When CuSe in F-43m, no. 216 is calculated with GGA-PBEsol, the bulk modulus K is 80 GPa.

We ran PET-OMat-S (machine-learned potential) on zinc-blende GaP (biaxially strained by -3% in the (001) plane) and found that its average volume per atom is 20.1 Å³/atom. As measured, unstrained GaP (F-43m) has a volume of 20.24 Å³/atom (diffraction).

When VTaO5 in I4mm, no. 107 (constrained to the TaNbO5 lattice) is calculated with PET-MAD-S 1.6 (machine-learned potential), the minimum optical phonon frequency ω_min at the Γ point (imaginary modes negative) is -352.7 cm⁻¹.

When LaMnFeGe2 in I-4m2 (+1.5% uniaxial strain along [110]) is calculated with GGA-PBE (remark: doubtful), the lattice parameter a is 4.160 Å, the length of lattice vector c is 10.55 Å, the volumetric mass density is 7.186 g/cm3, the mean nearest-neighbor separation is 2.594 Å, the shortest bond length from Ge to its first coordination sphere is 2.434 Å and the distance from Ge to its farthest first-shell neighbor is 2.434 Å.

When SiO2 in P6322, no. 182 (under biaxial strain of +1.5% in the (11-20) plane, other dimensions fixed) is calculated with r²SCAN (remark: doubtful), the hole effective mass mh* harmonically averaged over directions is 1.752 m_0.

We ran r²SCAN on TiSnBa2O6 in P4/mmm, no. 123 (biaxially strained by +0.8% in the (001) plane) and found that its elastic strain energy is 1.757 meV/atom and its mean biaxial stress (tension positive) is 2.582 GPa.

We ran r2SCAN+D3(BJ) on WMo3S6Te2 in Imm2 (-3% biaxial strain in the (010) plane) (remark: doubtful: the gap is so narrow that the bands may be inverted) and found that its hole effective mass mh* harmonically averaged over directions is 1.593 m_0.

We ran MACE-MPA-0 (machine-learned potential) on NiPtRuFe3 in P3m1, no. 156 (remark: not the ground state) and found that its bulk modulus K is 194 GPa.